{"compound": "InAlS3", "space_group": "Cm", "method": "PBE+D3(BJ)", "unit-cell parameter a [Å]": 6.302, "unit-cell edge length b [Å]": 3.675, "cell length c [Å]": 8.937, "ρ_calc [g cm⁻³]": 3.818, "mean NN distance [Å]": 2.392, "cell angle beta (conventional cell) [°]": 90.69}
{"compound": "Cd₃STe₂", "space_group": "Cm", "system": "external pressure of 1 GPa", "method": "r2SCAN", "unit-cell parameter a [Å]": 19.28, "unit-cell edge length b [Å]": 4.452, "cell length c [Å]": 8.930, "ρ_calc [g cm⁻³]": 5.563, "mean NN distance [Å]": 2.652, "smallest first-neighbour distance of sulfur [Å]": 2.539}
{"compound": "BaSrTi2O6", "space_group": "R3m", "method": "PBEsol", "unit-cell parameter a [Å]": 5.570, "cell length c [Å]": 13.68, "ρ_calc [g cm⁻³]": 5.650, "mean NN distance [Å]": 2.057}
{"compound": "KSr2AsCl2", "space_group": "P-6m2", "method": "PBEsol", "unit-cell parameter a [Å]": 4.321, "cell length c [Å]": 11.45, "ρ_calc [g cm⁻³]": 3.231, "mean NN distance [Å]": 3.101}
{"compound": "Ga₂In₃As₅", "space_group": "Cm", "system": "-2% equibiaxial strain in (100)", "method": "PBE", "unit-cell parameter a [Å]": 14.12, "unit-cell edge length b [Å]": 4.162, "cell length c [Å]": 10.20, "ρ_calc [g cm⁻³]": 5.398, "mean NN distance [Å]": 2.524, "smallest first-neighbour distance of arsenic [Å]": 2.460}
{"compound": "Au2GePSb", "space_group": "Amm2", "method": "PBEsol", "unit-cell parameter a [Å]": 10.38, "unit-cell edge length b [Å]": 3.579, "cell length c [Å]": 11.86, "ρ_calc [g cm⁻³]": 9.333, "mean NN distance [Å]": 2.438}
{"compound": "Ti2V2Si3Pd", "space_group": "Pm", "system": "+1% uniaxial strain along [001]", "method": "r2SCAN", "unit-cell parameter a [Å]": 5.115, "unit-cell edge length b [Å]": 3.585, "cell length c [Å]": 6.391, "ρ_calc [g cm⁻³]": 5.512, "mean NN distance [Å]": 2.458, "smallest first-neighbour distance of palladium [Å]": 2.352}
{"compound": "AgCo", "space_group": "P-6m2", "system": "without spin polarization", "method": "PBEsol", "unit-cell parameter a [Å]": 2.648, "cell length c [Å]": 4.418, "ρ_calc [g cm⁻³]": 10.33, "mean NN distance [Å]": 2.648}
{"compound": "TiTaSi4", "space_group": "Amm2", "method": "PBEsol", "unit-cell parameter a [Å]": 3.576, "unit-cell edge length b [Å]": 3.529, "cell length c [Å]": 13.56, "ρ_calc [g cm⁻³]": 6.624, "mean NN distance [Å]": 2.503, "smallest first-neighbour distance of silicon [Å]": 2.411}
{"compound": "Sb2SeTe2", "space_group": "R3m", "system": "+1% uniaxial strain along [11-20]", "method": "r²SCAN+D3(BJ)", "unit-cell parameter a [Å]": 4.195, "cell length c [Å]": 30.03, "ρ_calc [g cm⁻³]": 6.248, "mean NN distance [Å]": 2.943, "smallest first-neighbour distance of antimony [Å]": 2.811, "largest Sb–ligand distance in the first coordination shell [Å]": 3.175}
{"compound": "lead(II) oxide (PbO)", "space_group": "Pmn2₁", "system": "-0.75% equibiaxial strain in (010)", "method": "rev-vdW-DF2", "unit-cell parameter a [Å]": 3.502, "unit-cell edge length b [Å]": 6.089, "cell length c [Å]": 3.543, "ρ_calc [g cm⁻³]": 9.811, "mean NN distance [Å]": 2.251, "smallest first-neighbour distance of oxygen [Å]": 2.251, "observed": "unstrained PbO (phase not stated): density = 9.14 g/cm³ (298 K)"}
{"compound": "WRu₃O₈", "space_group": "R-3", "system": "+2.4% equibiaxial strain in (0001)", "method": "PBEsol", "unit-cell parameter a [Å]": 6.997, "cell length c [Å]": 8.314, "ρ_calc [g cm⁻³]": 8.691, "mean NN distance [Å]": 1.994, "smallest first-neighbour distance of tungsten [Å]": 1.986, "largest W–ligand distance in the first coordination shell [Å]": 1.986}
{"compound": "orthorhombic lanthanum tantalate", "method": "PBE", "unit-cell parameter a [Å]": 3.972, "unit-cell edge length b [Å]": 14.99, "cell length c [Å]": 5.665, "ρ_calc [g cm⁻³]": 7.557, "mean NN distance [Å]": 2.040, "smallest first-neighbour distance of lanthanum [Å]": 2.387, "observed": "a = 3.946, b = 14.706, c = 5.664 Å (diffraction, on the paper's own axes)"}
{"compound": "CuAgO", "space_group": "Cmme", "system": "external pressure of 2.5 GPa", "method": "PBEsol", "unit-cell parameter a [Å]": 5.979, "unit-cell edge length b [Å]": 8.014, "cell length c [Å]": 3.413, "ρ_calc [g cm⁻³]": 7.612, "mean NN distance [Å]": 1.913}
{"compound": "GeSiO₄", "space_group": "P6₃", "method": "r2SCAN", "unit-cell parameter a [Å]": 5.076, "cell length c [Å]": 8.884, "ρ_calc [g cm⁻³]": 2.760, "mean NN distance [Å]": 1.630}
{"compound": "cadmium antimonide (CdSb)", "space_group": "Pbca", "method": "LDA", "unit-cell parameter a [Å]": 6.389, "unit-cell edge length b [Å]": 8.155, "cell length c [Å]": 8.471, "ρ_calc [g cm⁻³]": 7.048, "mean NN distance [Å]": 2.774, "observed": "a = 6.471, b = 8.253, c = 8.526 Å (diffraction, on the paper's own axes), density = 6.66 g/cm³"}
{"compound": "Mn₇NdO₁₂", "space_group": "Im-3", "method": "PBE+U", "unit-cell parameter a [Å]": 7.564}
{"compound": "NbTaHfN₃", "space_group": "P2₁/m", "system": "-0.8% axial strain in the [100] direction", "method": "PBEsol", "unit-cell parameter a [Å]": 5.466, "unit-cell edge length b [Å]": 3.097, "cell length c [Å]": 7.646, "ρ_calc [g cm⁻³]": 12.69, "mean NN distance [Å]": 2.171, "smallest first-neighbour distance of tantalum [Å]": 2.131}
{"compound": "InBiPCl", "system": "sheet", "method": "PBEsol", "unit-cell parameter a [Å]": 3.968, "mean NN distance [Å]": 2.742, "distance between the outermost atomic planes [Å]": 4.747}
{"compound": "MoWS₂Se₂", "space_group": "P3m1", "system": "+1% equibiaxial strain in (0001)", "method": "PBE+D3(BJ)", "unit-cell parameter a [Å]": 3.246, "cell length c [Å]": 12.40, "ρ_calc [g cm⁻³]": 7.366, "mean NN distance [Å]": 2.455, "smallest first-neighbour distance of tungsten [Å]": 2.420, "largest W–ligand distance in the first coordination shell [Å]": 2.537}
{"compound": "PbAs₂S₂Te₂", "space_group": "R-3m", "method": "rVV10", "unit-cell parameter a [Å]": 4.067, "cell length c [Å]": 39.57, "ρ_calc [g cm⁻³]": 5.945, "mean NN distance [Å]": 2.861}
{"compound": "half-Heusler TiCoSb", "space_group": "F-43m", "system": "-2.4% biaxial strain in the (111) plane", "method": "PBE", "unit-cell parameter a [Å]": 5.839, "ρ_calc [g cm⁻³]": 7.638, "mean NN distance [Å]": 2.502, "smallest first-neighbour distance of cobalt [Å]": 2.494, "largest Co–ligand distance in the first coordination shell [Å]": 2.627, "strain component in the direction normal to (111) [%]": 2.127, "observed": "unstrained TiCoSb (half-Heusler, MgAgAs type, F-43m): a = 5.882 Å (ceramic, 300 K, X-ray powder diffraction with Ge standard)"}
{"compound": "Sb2B3N5", "space_group": "R3m", "method": "PBEsol", "unit-cell parameter a [Å]": 2.838, "cell length c [Å]": 40.62, "ρ_calc [g cm⁻³]": 6.083, "mean NN distance [Å]": 1.723, "smallest first-neighbour distance of antimony [Å]": 2.100, "largest Sb–ligand distance in the first coordination shell [Å]": 2.383}
{"compound": "sodium aluminum molybdate (NaAlMo₂O₈)", "space_group": "P-3m1", "system": "external pressure of 1.5 GPa", "method": "PBEsol", "unit-cell parameter a [Å]": 5.529, "cell length c [Å]": 6.158, "ρ_calc [g cm⁻³]": 3.767, "mean NN distance [Å]": 1.825, "avg. NN distance at the Na site (6 neighbors) [Å]": 2.464, "observed": "NaAlMo2O8 (monoclinic, C2/c) at ambient pressure: density = 3.638 g/cm³ (theoretical density from crystal structure)"}
{"compound": "ZrTiS2Se2", "space_group": "P-3m1", "method": "PBE+D3(BJ)", "unit-cell parameter a [Å]": 3.545, "cell length c [Å]": 11.55, "ρ_calc [g cm⁻³]": 4.770, "mean NN distance [Å]": 2.555}
{"compound": "Nb₅TaTiN₇", "space_group": "I4mm", "method": "PBE", "unit-cell parameter a [Å]": 3.092, "cell length c [Å]": 31.17, "ρ_calc [g cm⁻³]": 8.821, "mean NN distance [Å]": 2.168, "smallest first-neighbour distance of titanium [Å]": 2.066, "largest Ti–ligand distance in the first coordination shell [Å]": 2.186}
{"compound": "Al₈Cu₃Ir", "space_group": "C2", "method": "PBEsol", "unit-cell parameter a [Å]": 7.660, "unit-cell edge length b [Å]": 6.025, "cell length c [Å]": 7.875, "ρ_calc [g cm⁻³]": 5.608, "mean NN distance [Å]": 2.494, "cell angle beta (conventional cell) [°]": 102.7}
{"compound": "Mg₂YbSb₂", "space_group": "P-3m1", "method": "PBEsol", "unit-cell parameter a [Å]": 4.626, "cell length c [Å]": 7.403, "ρ_calc [g cm⁻³]": 5.631, "mean NN distance [Å]": 2.910, "smallest first-neighbour distance of magnesium [Å]": 2.837, "largest Mg–ligand distance in the first coordination shell [Å]": 2.918, "observed": "a = 4.65, c = 7.54 Å (diffraction)"}
{"compound": "BiSbSe₃", "space_group": "C2/m", "method": "PBE+D3(BJ)", "unit-cell parameter a [Å]": 14.58, "unit-cell edge length b [Å]": 3.997, "cell length c [Å]": 9.185, "ρ_calc [g cm⁻³]": 7.060, "mean NN distance [Å]": 2.715, "cell angle beta (conventional cell) [°]": 93.73}
{"compound": "AlGaP₂", "space_group": "Cm", "system": "Cm atomic arrangement with 44% mixed pairs", "method": "r2SCAN", "unit-cell parameter a [Å]": 14.33, "unit-cell edge length b [Å]": 3.852, "cell length c [Å]": 9.204, "ρ_calc [g cm⁻³]": 3.233, "mean NN distance [Å]": 2.362, "cell angle beta (conventional cell) [°]": 105.8}
{"compound": "RuNiCu2", "space_group": "Cm", "system": "-1% biaxial strain in the (100) plane", "method": "PBE", "unit-cell parameter a [Å]": 9.476, "unit-cell edge length b [Å]": 2.510, "cell length c [Å]": 4.537, "ρ_calc [g cm⁻³]": 9.816, "mean NN distance [Å]": 2.510, "smallest first-neighbour distance of nickel [Å]": 2.510}
{"compound": "Ni₂Pd₃CoFe₂", "space_group": "Amm2", "method": "PBEsol", "unit-cell parameter a [Å]": 3.670, "unit-cell edge length b [Å]": 7.321, "cell length c [Å]": 7.362, "ρ_calc [g cm⁻³]": 10.20, "mean NN distance [Å]": 2.552}